DFT results

crystal, space group, system, method, remark, net spin moment [μB per atom], lab value
ReCl6, P-31m, -, rev-vdW-DF2, -, 0.14, -
MnPd2In, I4/mmm, -, v2-sregTM, -, 1.05, -
CaNiO2, P4/mmm, -, PBEsol+SOC, -, 0.00, -
Ca2FeMoO6, P4/mmm, in the unit cell of Sr2FeMoO6, HSE, doubtful, 0.40, "unstrained Ca2FeMoO6 (monoclinic double perovskite, P21/c): saturation moment per atom = 0.37 μB (ceramic, SQUID magnetometry)"
LaMnNP, P4/nmm, (001) in-plane biaxial strain of -1.5%, DFT-LDA, -, 0.11, -
UAuGa, P63/mmc, -, r²SCAN, -, 1.02, -
Li5RhO4, C2/m, -, HSE, -, 0.20, -
Cs2ReF6, P-3m1, -, OFR2, -, 0.33, -
V2MoO6, P-31m, "(0001)-plane biaxial strain: +3.6%, cell clamped out of plane", TM, -, 0.44, -
MnFe2Co4Ni2, P3m1, -, rVV10, doubtful, 1.06, -
Cr4VSe8, P-3m1, -, HSE, -, 1.02, -
UAu2Sn, R-3m, uniaxial strain ∥ [1-100]: +2.25%, v2-sregTM, -, 0.00, -
Co3Pt5, P4/mmm, -, HSE12s, -, 1.03, -
FeAu9Cu2, P4/mmm, -, SOGGA, -, 0.26, -
YFe3, R-3m, -, SCAN, -, 1.67, saturation moment per atom = 1.25 μB
AmO2, P4_2/mnm, -, PBEsol+SOC, -, 1.55, -
RhCo6Pt, P4/mmm, (100) in-plane biaxial strain of -3%, GGA-PBEsol, -, 1.38, -
2H-CuCrO2, -, -, PBEsol+SOC, -, 0.75, -
RuCo3Pt2Ni2, P-4m2, under 4 GPa, WC, -, 0.77, -
Fe5Pt4Co, Pmmm, -, GGA-PBEsol, -, 1.71, -
Ni3SbI3, Pm, in the unit cell of Zn3SbI3, HSE12, doubtful, 0.11, -
Rb2ReCl6, Fm-3m, -, r²SCAN, -, 0.33, -
La2NiPtO6, C2/m, parallel spins, LDA+U, -, 0.20, -
Sr2CuNiO3Se, P4/nmm, -, r²SCAN+rVV10, -, 0.15, -
CoNiCu, P3m1, -, r²SCAN-L, -, 0.74, -
CoMn3, P4/nmm, -, BEEF-vdW, -, 0.00, -
Ru3Ag2Ni7, P3m1, -, GGA-PBEsol, -, 0.19, -
TaCo2Ga, P4/mmm, -, GGA-PBEsol, -, 0.33, -
VPt3S8, C2/m, -, rVV10, -, 0.09, -
Mn3Ga2Si, Cmmm, in the unit cell of Mn3Al2Si, HSEsol, -, 1.80, -
MnFe4Pd4Ni, P4mm, -, GGA-PBEsol, -, 1.70, -
SnB2VO6, R-3, "-2.4% [0001] uniaxial strain, lateral dimensions fixed", OFR2, -, 0.10, -